DFT results

Within HSE06@PBE, AlGa3O6 [Cm] (-0.8% biaxial strain in the (100) plane) is found to have a calculated min. direct gap of 4.340 eV. As measured, Al0.5Ga1.5O3 (alloy, monoclinic beta, C2/m) has a band gap of 5.15 eV (film, XPS energy loss onset). Within r2SCAN, clinopyroxene CoCaSi2O6 is found to have a largest local magnetic moment (spin contribution) of 2.730 Bohr magnetons. Measurements on CoCaSi2O6 (C2/c) find an ordered moment of 3.3 μB (for Co, give or take 0.15, by neutron diffraction, on a powder). Within r2SCAN, La5YO9 [Cm] is found to have a calculated min. direct gap of 4.355 eV. Within PBE, AlMoN2 [P63/mmc] is found to have a DOS within ~0.2 eV of EF of 0.308 states/eV per atom.